At the r2SCAN meta-GGA level, HoAu2In (Fm-3m, no. 225) shows a superconducting temperature at other mu star without 4f moments (0.10) of 2.1 K and a superconducting temperature at other mu star without 4f moments (0.16) of 1.0 K. At the r²SCAN+SOC level, conduction electrons in TaPtTe5 (Cmcm, no. 63) (remark: The undoped crystal's own electrons and holes change the coefficient by 10 μV/K or more up to 10²⁰ per cm³ at 300 K, up to 10²⁰ at 600 K and up to 10²¹ at 900 K, and the second set's often at heavier doping and lower temperature too. Those values, of which some even have their sign reversed, hang on the overlap, and on giving electrons and holes the same relaxation time. r2SCAN can close a real gap) shows a Seebeck coefficient at 900 K (doping 1e+18 per cm³) of 9 μV/K, a Seebeck coefficient at 900 K (doping 1e+19 per cm³) of 9 μV/K, a Seebeck coefficient at 900 K (doping 1e+20 per cm³) of 10 μV/K and a Seebeck coefficient at 900 K (doping 1e+21 per cm³) of 16 μV/K. At the r2SCAN meta-GGA level, ordered MgZr0.5Ti0.5N2 (P2/m, no. 10) (remark: has imaginary modes; without LO-TO splitting) shows a highest zone-center phonon frequency of 700 cm⁻¹. At the r2SCAN meta-GGA level, Ba2LaSbO6 (R-3, no. 148) shows a static dielectric constant of 22. Experimentally, it has a static permittivity of 15.8 (polycrystal, resonant modes of a filled microwave cavity). At the r2SCAN meta-GGA level, Co2Al2Ge (P-3m1, no. 164) shows a resistivity at 300 K of 11 μΩ cm. According to r2SCAN meta-GGA, Ag4GeP10 (R3m, no. 160) (remark: without LO-TO splitting) has a highest zone-center phonon frequency of 495 cm⁻¹. According to r2SCAN meta-GGA, BeCdSi2P4 (I-4, no. 82) has a mean on site force constant (Be) of 110 N/m, a mean on site force constant (Cd) of 128 N/m, a mean on site force constant (Si) of 242 N/m and a mean on site force constant (P) of 206 N/m. According to r2SCAN meta-GGA, zinc tantalate (Imm2, no. 44) (T = 300 K) has a lattice thermal conductivity within one 100 nm grain (a) of 4.3 W/(m K), a lattice thermal conductivity within one 100 nm grain (b) of 4.2 W/(m K) and a lattice thermal conductivity within one 100 nm grain (c) of 2.6 W/(m K). According to r2SCAN meta-GGA, the inner-shell 1s electrons of O atoms in scheelite yttrium niobate (reference: IrO2, in space group 136) has a binding energy from the valence band top of 527.81 eV, a binding energy shift of -2.19 eV, an initial state part of the shift of -3.63 eV and a screening part of the shift of 1.44 eV. At the HSE06+SOC level, p-type conduction in anorpiment (arsenic trisulfide) (P-1, no. 2) shows a Seebeck coefficient at 300 K (doping 1e+18 per cm³) of 536 μV/K, a Seebeck coefficient at 300 K (doping 1e+19 per cm³) of 338 μV/K, a Seebeck coefficient at 300 K (doping 1e+20 per cm³) of 152 μV/K and a Seebeck coefficient at 300 K (doping 1e+21 per cm³) of 31 μV/K. At the r²SCAN+SOC level, selenium monosulfide (C2, no. 5) shows a undoped Seebeck coefficient with scattering by density of states (900 K) of -292 μV/K. At the r2SCAN meta-GGA level, Fe3ZnC (R-3m, no. 166) (remark: without LO-TO splitting) shows a highest zone-center phonon frequency of 743 cm⁻¹. According to r²SCAN+SOC, CuAlZrS4 (Imma, no. 74) (remark: The undoped crystal's own electrons and holes change the coefficient by 10 μV/K or more up to 10¹⁸ per cm³ at 300 K, up to 10¹⁹ at 600 K and up to 10²⁰ at 900 K, and the second set's often at heavier doping and lower temperature too. Those values, of which some even have their sign reversed, hang on the gap, and on giving electrons and holes the same relaxation time. r2SCAN usually makes a gap too narrow. HSE06 gives these bands a gap of 0.86 eV) has a undoped conductivity over relaxation time (a, 300 K) of 0.043 ×10¹⁸ per Ω m s, a undoped conductivity over relaxation time (a, 600 K) of 0.95 ×10¹⁸ per Ω m s, a undoped conductivity over relaxation time (a, 900 K) of 3.2 ×10¹⁸ per Ω m s, a undoped conductivity over relaxation time (b, 300 K) of 0.016 ×10¹⁸ per Ω m s, a undoped conductivity over relaxation time (b, 600 K) of 0.39 ×10¹⁸ per Ω m s and a undoped conductivity over relaxation time (b, 900 K) of 1.6 ×10¹⁸ per Ω m s. According to r²SCAN+rVV10, CaAl2Te4 (P4/nbm, no. 125) (T = 600 K) has a frequency below which heat is carried in 100 nm grains (50%) of 45 cm-1 and a frequency below which heat is carried in 100 nm grains (90%) of 304 cm-1. According to r2SCAN meta-GGA, GaSbO4 (P21/c) (at 300 K) has a frequency below which heat is carried in 100 nm grains (50%) of 128 cm-1 and a frequency below which heat is carried in 100 nm grains (90%) of 292 cm-1. According to r²SCAN+SOC, Na3AgO2 (Ibam, no. 72) has a undoped conductivity over relaxation time (900 K) of 0.00048 ×10¹⁸ per Ω m s.